DFT (r2SCAN) gives LaCuGaGe (space group #63) a r2SCAN electron-phonon resistivity at room temperature in the lowest-resistivity direction, including any SOC correction of 25.00 uOhm cm.

DFT (r2SCAN) predicts that Sr2Ca(BO3)2 (space group C2/c) has a modulus of rigidity (G) of 38 GPa and a Young's modulus (Y) of 99 GPa.

hybrid DFT (HSE06) predicts that SrCd2O3 (space group Immm) has a calculated Eg (direct) of 2.04 eV and a calculated band-gap energy (incl. SOC) of 1.32 eV.

DFT (r2SCAN) predicts that Cu2AsS3 (space group #36) has a modulus of rigidity (G) of 17 GPa and a Young's modulus (Y) of 47 GPa.

DFT (r2SCAN) predicts that Zr3Ni4As4 (space group #6) has a modulus of rigidity (G) of 67 GPa and a Young's modulus (Y) of 175 GPa.

r2SCANh gives ZnAlON (space group #29) a calculated band gap of 3.53 eV.

r2SCAN+rVV10 gives Na2ZnSiTe4 (space group #121) a κ_lat along the a axis at room temperature from the phonon Boltzmann equation in r2SCAN of 0.45 W/mK, a lattice thermal cond. κ_latt ∥ b (T = 300 K, r2SCAN, Boltzmann eq.) of 0.45 W/mK, a lattice thermal conductivity along [001] at room temperature obtained by solving the BTE with r2SCAN force constants of 1.22 W/mK, a thermal-conductivity-weighted median phonon mean free path at room temperature from r2SCAN BTE calculations of 6.7 nm, a r2SCAN-BTE orientationally averaged lattice thermal conductivity at room temperature in the isotopically pure limit of 0.72 W/mK and a four-phonon contribution to the total scattering rate of heat-carrying phonons at room temperature (BTE, r2SCAN) of 24.9 %.

DFT (r2SCAN) gives t-Fe3B (space group #82) a net magnetization of 1.82 μ_B/atom.

DFT (r2SCAN) predicts that Na3AlF6 (space group #14) has a κ_lat along the a axis at room temperature from the phonon Boltzmann equation in r2SCAN of 1.40 W/mK, a lattice thermal cond. κ_latt ∥ b (T = 300 K, r2SCAN, Boltzmann eq.) of 1.54 W/mK, a lattice thermal conductivity along [001] at room temperature obtained by solving the BTE with r2SCAN force constants of 1.48 W/mK, a thermal-conductivity-weighted median phonon mean free path at room temperature from r2SCAN BTE calculations of 9.0 nm, a r2SCAN-BTE orientationally averaged lattice thermal conductivity at room temperature in the isotopically pure limit of 1.48 W/mK and a four-phonon contribution to the total scattering rate of heat-carrying phonons at room temperature (BTE, r2SCAN) of 26.8 %.

DFT (r2SCAN) gives CsAgO (space group #139) a cell volume per atom of 27.2 Å3/atom. As measured, it has a volume of 26.96 Å³/atom (diffraction).

G₀W₀@r2SCAN, with spin-orbit coupling where it matters, averaged at 300 K, over all directions predicts that GeNb2O6 (space group #15) has an average electron effective mass me* from G0W0 of 1.66 mₑ.

r2SCAN, harmonic gives ScNiBC (space group #129) a phonon cutoff frequency from r2SCAN of 1161 cm-1, a minimum r2SCAN phonon frequency at cell-doubling zone-boundary points (negative if imaginary) of 73 cm-1, a r2SCAN ratio of the top to the bottom of the first phonon gap (1 if gapless) of 1.2 and a harmonic ρc_v(298 K) from r2SCAN of 2.864 MJ/(m³·K).

r2SCAN+rVV10 predicts that scheelite-type YVO4 has a modulus of rigidity (G) of 66 GPa and a Young's modulus (Y) of 173 GPa. Measurements on YVO4 (I41/amd) find a Young's modulus of 133 GPa.

DFT (r2SCAN) predicts that V2SnC MAX phase (space group #194) has a modulus of rigidity (G) of 82 GPa and a Young's modulus (Y) of 204 GPa.

DFT (r2SCAN) gives Cs4Pt3Hg10 (space group #139) a cell volume per atom of 34.4 Å3/atom.

hybrid DFT (HSE06) gives Bi2(SO4)3 (space group R-3) a calculated band gap of 5.98 eV.